Simulation summary

monoclinic Mg$_3$CdHg$_2$Zn$_2$Te$_8$ in C2 by DFT (PBE) => hole effective mass (harmonic mean over directions) 0.210 m_0, enthalpy of mixing ΔH$_{mix}$ from the I-4 end members Cd$_2$HgZnTe$_4$ and Mg$_2$HgZnTe$_4$ 0.237 meV atom⁻¹
Co2FeAl in Fm-3m by DFT-LDA => magnetic moment per atom 1.21 μ_B/atom [measured: saturation moment per atom = 1.32 μB (L2_1, 4 K)]
triclinic Ga$_{10}$AlSbP$_{12}$ in P1 by revPBE => hole effective mass (harmonic mean over directions) 0.859 m_0
(001)-oriented orthorhombic VW$_2$Si$_6$ surface in Immm, t$_{film}$ = 9.5 Å by DFT (PBE) => WF 4.87 eV
monoclinic Ti$_2$Ta$_2$NbVSi$_{12}$ in C2 by PET-MAD-S 1.6 (machine-learned potential) => K$_0$ 155 GPa
monoclinic Nb$_5$C$_2$N$_3$ in Cm by DFT (PBE) => density of states N(E) averaged over approximately E$_F$ ± 0.4 eV 0.451 states/eV per atom
CdI$_2$ (cadmium iodide), sulfur-for-iodine substitution in a sheet, biaxial strain ε$_∥$ = +1%, S doping level 7.14% by DFT (PBEsol) => total spin moment per cell 1 μB, maximum spin magnetic moment on a single atom 0.346 μB
TiPtGe in I-4m2, neutral Ge interstitial, under +0.8% of biaxial strain in the (001) plane (on the ordered crystal's own axes), 24-atom cell by DFT (PBEsol) (remark: doubtful) => total spin moment per cell 2 μB, maximum spin magnetic moment on a single atom 0.718 μB
monoclinic Sn$_2$Ge$_2$TeSe$_3$ in Pm by PET-MAD-S 1.6 (machine-learned potential) (remark: doubtful: it includes the strain energy of another functional's geometry) => ΔH$_f$ -0.26 eV/atom
rhombohedral GeCr$_2$SiTe$_6$ in R3, two-dimensional crystal, layer count 2 by r2SCAN meta-GGA => magnetic moment per atom 0.60 μ_B/atom
rhombohedral NaYS$_2$ (sodium yttrium sulfide) in R-3m, (11-20)-oriented surface, t$_{film}$ = 8.0 Å by PBE0@PBE => IP 6.12 eV
monoclinic SnSi$_3$Ge$_4$ in Cm, aluminum-for-silicon substitution (site 1 of 3), sublattice concentration 1/12 by DFT (PBEsol) => substitution energy E$_{sub}$ 0.25 eV
(010)-oriented orthorhombic BaPb surface in Cmcm, t$_{film}$ = 6.5 Å by PET-MAD-S 1.6 (machine-learned potential) => surface energy 0.28 J/m^2
rhombohedral Na$_4$LiF$_5$ in R-3m, potassium-for-sodium substitution (site 1 of 2), sublattice concentration 1/12 by DFT (PBEsol) => a-axis lattice constant 3.234 Å, c 39.86 Å, average distance from the dopant site to its 6 nearest neighbors 2.472 Å, change in average atomic volume 3.510 %
SrAg2 in Imma, neutral Sr vacancy, 24-atom cell by DFT (PBE) => avg. 1NN radial relaxation around the defect (+ outward, − inward) -0.023 Å, largest host-atom relaxation distance 0.120 Å
tetragonal La$_2$H$_5$ in I4$_1$/amd by DFT (PBEsol) => density of states N(E) averaged over approximately E$_F$ ± 0.4 eV 0.185 states/eV per atom
tetragonal W$_2$PtAl$_5$ in P4/mmm, germanium-for-aluminum substitution (next to 8 Al and 4 W), sublattice concentration 1/20 by DFT (PBEsol) => a-axis lattice constant 3.837 Å, c 8.191 Å, average distance from the dopant site to its 12 nearest neighbors 2.801 Å, change in average atomic volume 0.257 %
cubic double perovskite Ba$_2$NaOsO$_6$, cesium-for-barium substitution, sublattice concentration 1/8 by DFT (PBE) (remark: doubtful) => substitution energy E$_{sub}$ 3.02 eV
4H-PbI2 in P63mc, sheet, 1 layer by PBEsol+D3(BJ) => calculated energy gap 2.54 eV [measured: PbI2 (P63mc): optical gap = 2.58 eV (nanostructure, 3 layers, 3 nm, 4 K, exciton photoluminescence peak wavelength)]
hexagonal lanthanum oxide in P-3m1, neutral oxygen vacancy (6-fold site), 30-site supercell, μ_La at the La-rich limit by DFT (PBE) (remark: doubtful: it includes the strain energy of another functional's geometry) => defect formation enthalpy ΔH$_f$ 0.80 eV
orthorhombic CdZnSnO$_4$ in Imma, neutral zinc vacancy, simulation box of 28 atoms by DFT (PBEsol) => avg. 1NN radial relaxation around the defect (+ outward, − inward) 0.138 Å, largest host-atom relaxation distance 0.151 Å
monoclinic YNbO$_4$ (yttrium niobate) in P2/c, neutral oxygen vacancy (4-fold site), simulation box of 24 atoms by DFT (PBEsol) => largest host-atom relaxation distance 0.097 Å
hexagonal CsZnBr$_3$ in P6$_3$/mmc by DFT (PBEsol) => ΔH$_f$ -1.38 eV/atom
TaTiSi$_2$, (010) thin film, roughly 10 angstroms thick, using the ordered phase's crystallographic axes, outermost tantalum atoms replaced by hafnium by HSE06 hybrid DFT (remark: doubtful: this k-mesh is coarse for a metal) => WF 3.86 eV
tetragonal NiCuAl$_2$ in P4/mmm by DFT (PBE) => elastic stiffness constant C$_{33}$ 168.1 GPa, elastic stiffness constant C$_{44}$ 106.4 GPa, Poisson's ratio from the Hill-averaged bulk and shear moduli 0.302
rhombohedral In$_2$Ga$_2$As$_3$Sb in R3m, tin-for-gallium substitution (next to 3 As and 1 Sb), 12.5% Sn doping by PBE+D3(BJ) => density of states N(E) averaged over approximately E$_F$ ± 0.4 eV 0.097 states/eV per atom
MgAu2SiS4 in Pmn21 by HSE06@PBE => calculated min. direct gap 2.661 eV
(100)-oriented gamma-CuTi-type TiAg surface, t$_{film}$ = 10.2 Å by DFT-LDA => density of states N(E) averaged over approximately E$_F$ ± 0.2 eV 0.844 states/eV per atom
(010)-oriented monoclinic TaNbO$_5$ surface in P2$_1$/m, t$_{film}$ = 5.7 Å by DFT (PBEsol) => mean distance to the closest neighbouring atom 1.874 Å, height difference between the highest and lowest nuclei in the film 5.169 Å, minimum atomic pair distance r$_{min}$ 1.808 Å
IrCu in P-6m2, neutral H interstitial, 36-atom cell, Cu-rich by PET-OMat-S (machine-learned potential) => defect formation enthalpy ΔH$_f$ 0.31 eV
(110)-oriented orthorhombic Ru$_2$CoCu surface in Pmmm, t$_{film}$ = 6.3 Å by PW91 (remark: doubtful) => WF 5.04 eV
trigonal ScGe$_2$SbS$_5$ in P3m1, two-dimensional crystal, layer number N = 1 by rev-vdW-DF2 (remark: doubtful) => CBM depth below vacuum 5.70 eV